DFT results

formula	space group	case	observed	functional	theoretical band gap [eV]
ilmenite-type zinc metasilicate	-	biaxially strained by +2% in the (10-10) plane, cell otherwise fixed	-	HSE06	5.38
W2IrPt	Pmmm	-	-	r2SCAN-L	0.00
CrRu3	Pm-3m	+2.4% uniaxial strain along [001]	-	GW (G0W0@PBE)	0.00
Ba3Bi4O9	R32	-	-	LC-ωPBE	6.67
orthorhombic antiperovskite Sr3SiO	-	under biaxial strain of +2.4% in the (001) plane	unstrained Sr3SiO (Pnma): band gap 0.84 eV (powder, diffuse reflectance)	HSE06	0.87
In4TeS3	P21	-	-	r2SCAN	1.49
Ag8Pb	I4/mmm	-	-	vdW-DF2	0.00
niobium diarsenide	C2/m	under biaxial strain of +2.4% in the (001) plane	unstrained NbAs2 (C2/m): band gap 0 eV (a metal, no gap)	HSE06	0.00
LiYPo2	R-3m	-	-	r2SCANh	1.60
gallium niobate	P-1	-	-	HSE06	5.12
NiNbGe2	P4/nmm	collinear AFM, moments changing sign from one (100) plane to the next	-	r2SCAN	0.00
PbZn3Se3Te	Pmm2	-	-	r2SCAN	1.31
Ni2PtAl3	P3m1	-	-	HSE06	0.00
wurtzite AlN	P63mc	+2.25% shear strain between [11-20] and [1-100]	unstrained AlN (adamantine, P63mc): band gap 6.2 eV (300 K)	r2SCAN	4.88
C9H14Cl6N2O4	P21	-	-	rVV10	3.66
La4HfZrO10	Amm2	-	-	HSE06	5.10
Sr2HfMoO6	Fm-3m	on the lattice of Ba2HfMoO6	-	r2SCAN	0.00
Cd4SSe2Te	P-4m2	-1% uniaxial strain parallel to [001]	-	PBE0-1/3	2.62
Ba2Ca2Hg2AsPBi2	Cm	-	-	SOGGA	0.00
Pd3S	Cmcm	under biaxial strain of +2% in the (010) plane	-	r2SCAN-L	0.00
BaSbSe2F	P21/c	-	-	r2SCAN+D3(BJ)-ATM	1.56
PbS	Amm2	-	PbS (Fm-3m): band gap 0.41 eV (direct)	sX-LDA	0.30
ScCuPb	P63mc	-	-	HSE06	0.00
Sn3Cl4Br2	P-3m1	-	-	HSE06	2.93
HfZrTi2O8	P422	-	-	LDA+U	3.42
V2Pd	Fmmm	-	-	WC	0.00
Al2Si2O7	P21/m	-	-	HSE06	6.37
Mg2CoCuO6	R3	fixed Mg2IrCuO6 cell	-	LDA	0.00
C14H4S12	P-1	under biaxial strain of +1.2% in the (010) plane	-	HSE06+D3(BJ)	2.01
SnSiO4	F-43m	-	-	r2SCAN	3.74
CaCuO2	P21/m	at 2 GPa	CaCuO2 (P4/mmm) at ambient pressure: band gap 1.5 eV	LDA	0.00
BaAuP	P-6m2	+1.5% uniaxial strain parallel to [0001]	-	HSE06	0.00